ZnBe$_3$Te$_4$ (P-43m) by AFQMC on the volume (with the RPA's size correction) -> bulk modulus K calculated with AFQMC 57.8 GPa, volume from auxiliary-field quantum Monte Carlo 23.87 Å³ per atom, auxiliary-field quantum Monte Carlo correction to the volume -1.0 %
Cs$_2$AgAlF$_6$ (Fm-3m) by AFQMC on the volume (with the RPA's size correction and r²SCAN's curve) -> bulk modulus K calculated with AFQMC 54 GPa, volume from auxiliary-field quantum Monte Carlo 16.32 Å³ per atom
CsNbN$_2$ (Fd-3m) by AFQMC on the volume (with the RPA's size correction) -> bulk modulus K calculated with AFQMC 107 GPa, volume from auxiliary-field quantum Monte Carlo 21.84 Å³ per atom, auxiliary-field quantum Monte Carlo correction to the volume -0.6 %
GaAlN$_2$ (P3m1) by AFQMC on the volume (with the RPA's size correction) -> bulk modulus K calculated with AFQMC 199 GPa, volume from auxiliary-field quantum Monte Carlo 10.99 Å³ per atom, auxiliary-field quantum Monte Carlo correction to the volume 0.8 %
zinc-blende GeSi by AFQMC on the volume (with the RPA's size correction) -> bulk modulus K calculated with AFQMC 90.2 GPa, volume from auxiliary-field quantum Monte Carlo 21.13 Å³ per atom, auxiliary-field quantum Monte Carlo correction to the volume -0.8 %
Sr$_3$PN (Pm-3m) by AFQMC on the volume (with the RPA's size correction and r²SCAN's curve) -> bulk modulus K calculated with AFQMC 53.8 GPa, volume from auxiliary-field quantum Monte Carlo 25.60 Å³ per atom
Ba$_2$SrWO$_6$ (C2/m) by AFQMC on the volume (with the RPA's size correction) -> bulk modulus K calculated with AFQMC 116.7 GPa, volume from auxiliary-field quantum Monte Carlo 15.69 Å³ per atom, auxiliary-field quantum Monte Carlo correction to the volume -0.9 %
antiperovskite Sr$_3$SbN by AFQMC on the volume (with the RPA's size correction and r²SCAN's curve) -> bulk modulus K calculated with AFQMC 51.6 GPa, volume from auxiliary-field quantum Monte Carlo 27.63 Å³ per atom
BaAgP (P6$_3$/mmc) by AFQMC on the volume (with the RPA's size correction) -> bulk modulus K calculated with AFQMC 60.2 GPa, volume from auxiliary-field quantum Monte Carlo 25.64 Å³ per atom, auxiliary-field quantum Monte Carlo correction to the volume -0.3 %; vs lab value: volume 25.76 Å³/atom (diffraction)
BaGaSi$_5$O$_2$N$_7$ (P1) by AFQMC on the volume (with the RPA's size correction) -> bulk modulus K calculated with AFQMC 152.8 GPa, volume from auxiliary-field quantum Monte Carlo 12.39 Å³ per atom, auxiliary-field quantum Monte Carlo correction to the volume 0.1 %
tetragonal barium peroxide by AFQMC on the volume (with the RPA's size correction) -> bulk modulus K calculated with AFQMC 80.2 GPa, volume from auxiliary-field quantum Monte Carlo 16.36 Å³ per atom, auxiliary-field quantum Monte Carlo correction to the volume -1.4 %; vs lab value: bulk modulus 105 GPa, volume 16.33 Å³/atom (diffraction)
Rb$_3$YF$_6$ (I4/mmm) by AFQMC on the volume (with the RPA's size correction) -> bulk modulus K calculated with AFQMC 19.9 GPa, volume from auxiliary-field quantum Monte Carlo 23.18 Å³ per atom, auxiliary-field quantum Monte Carlo correction to the volume -1.3 %; vs lab value: volume 20.16 Å³/atom (diffraction)